DFT results

beta-pyrochlore CsOs2O6 (at 9 GPa) was studied in r²SCAN, where its density of states within about 0.4 eV of the Fermi level equals 0.543 states/eV per atom.
Within GGA-PBE, YAl3O6 (R3) is found to have a formation energy of -3.08 eV per atom.
Within CHGNet 0.3.0 (machine-learned potential), LaPb3 (Pm-3m) is found to have a volume of 30.9 Å³ per atom. In experiments on LaPb3 (Pm-3m), the volume is 30.16 Å³/atom (diffraction).
Within GGA-PBE, Mg6STe5 (Cm) is found to have a volume of 32.3 Å³ per atom.
Within r²SCAN, ThCr2B6 (Immm) (-2% uniaxial strain along [001]) is found to have a calculated band gap of 0.00 eV.
Ga2InN3 (R3) (-0.8% uniaxial strain along [0001]) was studied in GGA-PBEsol, where its electron effective mass equals 0.10 electron masses.
AuVO2 (R-3m) was studied in GGA-PBE, where its mean distance to the nearest neighbour equals 2.160 Å, its lattice constant a equals 2.834 Å and its mean distance from the V site to its 6 nearest neighbours equals 1.936 Å.
ZnGeN2 (P3m1) was studied in PET-MAD-S 1.6 (machine-learned potential), where its energy relative to the Pna21 structure equals 196.5 meV/atom.
Within GGA-PBEsol, 4H-SiC (at 6 GPa) is found to have a change in volume of -2.545 %.
Within PET-OMat-S (machine-learned potential), GdCo2SnGe (I4mm) is found to have a volume of 18.0 Å³ per atom.
TiLi2Al (Fm-3m) was studied in PET-OMat-S (machine-learned potential), where its bulk modulus equals 53 GPa.
Sc2In2AlN5 (R3m) was studied in PET-OMat-S (machine-learned potential), where its volume equals 11.5 Å³ per atom.
AlAsS2Se2 (P-4) (-2% uniaxial strain along [110]) was studied in HSE06@PBE, where its calculated smallest direct gap equals 1.974 eV.
Mg2LaSbO6 (R-3) was studied in GGA-PBE, where its electron effective mass equals 0.46 electron masses.
Within GFN1-xTB (tight binding), Rh is found to have a shear modulus (Hill average) of 85.53 GPa, a Young's modulus (Hill average) of 223.6 GPa, an elastic constant C11 of 297.8 GPa, an elastic constant C12 of 141.1 GPa, an elastic constant C44 of 90.70 GPa and a Poisson's ratio (Hill average) of 0.307. In experiments on Rh (Fm-3m), the shear modulus is 147 GPa (fcc), the Young's modulus is 386 GPa (293 K, 99% purity), the C11 is 413 GPa (single crystal), the C12 is 194 GPa (fcc, 300 K), the C44 is 184 GPa (single crystal) and the Poisson's ratio is 0.27.
CdSnO2 (P4mm) (at 3 GPa) was studied in PBE+D3(BJ), where its density equals 6.962 g/cm³ and its change in volume equals -8.151 %.